Computed values

GGA-PBEsol predicts that Ba2CoAgC in P4/mmm (under 1.5 GPa pressure) has an electronic density of states near the Fermi level (within about 0.2 eV) of 0.575 states/eV per atom.

HSE predicts that CdZnSeTe in P3m1 has a calculated bandgap of 1.0 eV.

r²SCAN predicts that La3In2Ga in P-3m1 has a V/N of 30 Å³/atom.

PET-OMAD-S (machine-learned potential) predicts that Al4PAs2Sb in P-4m2 has a V/N of 24 Å³/atom.

HISS predicts that anti-NiAs-type NbN (under uniaxial strain of -0.75% in the [1-100] direction) (remark: without LO-TO splitting) has a highest optical phonon frequency at Γ of 726 cm⁻¹.

Experiment gives unstrained Li3Sb (Fm-3m) a volume of 17.64 Å³/atom (diffraction). SevenNet-0 (machine-learned potential) predicts that cubic Li3Sb (+2% biaxial strain parallel to (001)) has a V/N of 18 Å³/atom.

GGA-PBEsol predicts that Fe2Co3Sn in P-3m1 has a compression modulus of 182 GPa.

RS-DDH predicts that tilasite (CaMgAsO4F) (under 8 GPa pressure) has a calculated Eg^dir of 8.350 eV.